First-principles data

With DFT (r2SCAN), we obtain for FeCo4Pt3 (Immm) a states at the Fermi level per eV per atom of its element (Fe 3d) of 0.53, a states at the Fermi level per eV per atom of its element (Co 3d) of 0.78 and a states at the Fermi level per eV per atom of its element (Pt 5d) of 0.26.
Calculations on FrBi(CO3)2 (C2/c) with DFT (r2SCAN) yield a volume of 16 Å³/atom.
In the lab, YCo2B2 (I4/mmm) shows a volume of 11.84 Å³/atom (diffraction). Calculations on YCo2B2 (P-1) with DFT (r2SCAN) yield a volume of 12 Å³/atom.
Calculations on SrAgIn2 (R3m) with DFT (r2SCAN) yield an interband ε2 (3 eV) of 13 and an interband ε2 (5 eV) of 3.0.
With r2SCAN+U, we obtain for MnVO4 (C2/m) an electrons per atom (filled shells, Mn 3d) of 4.9, a band centre from the valence band top (filled shells, Mn 3d) of -3.31 eV, an electrons per atom (filled shells, V 3d) of 2.9, a band centre from the valence band top (filled shells, V 3d) of -3.96 eV, an electrons per atom (filled shells, O 2p) of 4.9 and a band centre from the valence band top (filled shells, O 2p) of -3.15 eV.
With DFT (r2SCAN), we obtain for Cu5AlSi (Cmcm) a width of hyperbolic range of 0.00 eV and a mean interband ε2 from 800 to 2500 nm of 43.
With DFT (r2SCAN), we obtain for Li2TiSiO5 (P4/nmm) an electron density of states mass of 4.9 m_e, an effective density of conduction states at 300 K of 2.7e+20 per cm³, a distance to the next conduction band of 0.00 eV, a hole mass of 1.6 m_e, a hole density of states mass of 1.7 m_e and an effective density of valence states at 300 K of 5.5e+19 per cm³.
Calculations on Mg5IrAu2 (Pbam) with DFT (r2SCAN) yield a mean Bader charge (Mg) of 1.56 e, a mean Bader charge (Ir) of -3.28 e and a mean Bader charge (Au) of -2.26 e.
With DFT (r2SCAN), we obtain for LaAuIn3 (I4mm) an absorption of a small sphere in water (400 to 700 nm) of 12 μm²/μm³ and an absorption of a small sphere in water (700 to 1350 nm) of 4.2 μm²/μm³.
With r2SCAN+U, we obtain for double perovskite Ca2CrTaO6 a quadrupole coupling size (Cr) of 1.11 MHz, a highest NQR line (Cr) of 0.570 MHz, a field gradient Vzz (Ta) of -3.43 ×10²¹ V/m², a field gradient's asymmetry (Ta) of 0.64, a quadrupole coupling size (Ta) of 263 MHz and a highest NQR line (Ta) of 53.9 MHz.
Calculations on Ti3Pt2Si3 (Cmcm) with DFT (r2SCAN) yield an interband ε2 (0.5 eV) of 49, an interband ε2 (0.75 eV) of 38, an interband ε2 (1 eV) of 32, an interband ε2 (1.25 eV) of 26, an interband ε2 (1.5 eV) of 25 and an interband ε2 (2 eV) of 20.
Calculations on CaMgAu (P-62m) with DFT (r2SCAN) yield a colour CIELAB (L*) of 88, a colour CIELAB (a*) of -2, a colour CIELAB (b*) of 5 and a colour CIELAB (C*) of 5.